According to DFT-LDA, YB6 (space group Pm-3m) (at 7.5 GPa) has an electronic density of states near the Fermi level (within about 0.2 eV) of 0.117 states/eV per atom. According to hybrid DFT (HSE06), B1 RbI has a calculated band gap of 5.02 eV. Experiment gives it a band gap of 6.1 eV (rocksalt). At the PET-MAD-S 1.6 (machine-learned potential) level, C1 Hf1 Nb2 (space group P6₃/mmc, no. 194) shows a mean atomic volume of 16.1 Å3/atom. According to DFT (PBEsol), Al1 N2 Sc1 (space group P3m1, no. 156) has an isotropic shear modulus μ (Hill approximation) of 62.42 GPa, a VRH-averaged elastic modulus E of 166.0 GPa, a C11 of 271.6 GPa, a C12 of 126.5 GPa and a C13 of 133.1 GPa.